With r²SCANh, we obtain for HgO (space group C2/c) a calculated largest Eg near the Fermi energy of 2.330 eV and a calculated HOMO-LUMO gap of 2.330 eV. Experiment gives HgO (Pnma) a band gap of 2.2 eV. Calculations on Ga at the Ge position in GeO4Sn (space group Cmmm, no. 65) (1 in every 8 substituted) with HSE06 yield a calculated largest Eg near the Fermi energy of 2.925 eV and a calculated HOMO-LUMO gap of 0.000 eV. Calculations on Ga7AlTe2Se6 (space group P3m1) with HSE06+D3(BJ) yield a calculated largest Eg near the Fermi energy of 1.308 eV and a calculated HOMO-LUMO gap of 1.308 eV. With r2SCAN, we obtain for AlIn4N5 (space group Cm, no. 8) a calculated largest Eg near the Fermi energy of 0.448 eV and a calculated HOMO-LUMO gap of 0.448 eV. Calculations on Mo2S3Se (space group P-6m2) with HSE06 yield a calculated largest Eg near the Fermi energy of 1.322 eV and a calculated HOMO-LUMO gap of 1.322 eV. Measurements on Mo2S3Se (alloy, P63/mmc) find an optical gap of 1.79 eV (1 layer, photoluminescence). With WC, we obtain for a neutral P antisite on the As site in Al2AsGa2P3 (space group Cmm2, no. 35) (supercell size: 32 atoms) a calculated largest Eg near the Fermi energy of 1.292 eV and a calculated HOMO-LUMO gap of 1.292 eV. Calculations on P at the N position (next to 3 Mg, 1 Ti and 2 Zr) in Mg2N4TiZr (space group P2/m, no. 10) (1 in every 16 substituted) with HSE06 yield a calculated largest Eg near the Fermi energy of 1.505 eV and a calculated HOMO-LUMO gap of 1.505 eV. Calculations on α-trizinc divanadate with PBEsol+U yield a calculated largest Eg near the Fermi energy of 2.844 eV and a calculated HOMO-LUMO gap of 2.844 eV. As measured, it has a band gap of 2.96 eV (powder, UV-vis absorption edge with integrating sphere). With evGW0@r²SCAN, we obtain for Hg at the Cd position (site 4 of 4) in Cd4SSe7Zn4 (space group Pm, no. 6) (1 in every 8 substituted) a calculated largest Eg near the Fermi energy of 1.674 eV and a calculated HOMO-LUMO gap of 1.674 eV. Calculations on MgO5TiZr (space group Cm, no. 8) with HSE06 yield a calculated largest Eg near the Fermi energy of 4.715 eV and a calculated HOMO-LUMO gap of 4.715 eV. Calculations on Ir at the Rh position in CuRhS4Si (space group Imma, no. 74) (1 in every 4 substituted) with r²SCAN0 yield a calculated largest Eg near the Fermi energy of 2.645 eV and a calculated HOMO-LUMO gap of 2.645 eV. With HSE06, we obtain for Cd substituting for Ag in Ag3SO4F (space group P-43m) (1 in 12) a calculated largest Eg near the Fermi energy of 2.228 eV and a calculated HOMO-LUMO gap of 0.000 eV.